DFT results

r2SCAN predicts that IrMnAgO6 in #163 has a D(E_F) of 0.26 per eV per atom. In the lab, C10H10Cl4I2N2O2U (C2/m) shows a volume of 15.22 Å³/atom (293 K, diffraction). r2SCAN+rVV10 predicts that C10H10Cl4I2N2O2U in #12 has a volume per atom of 14.9 Å³/atom.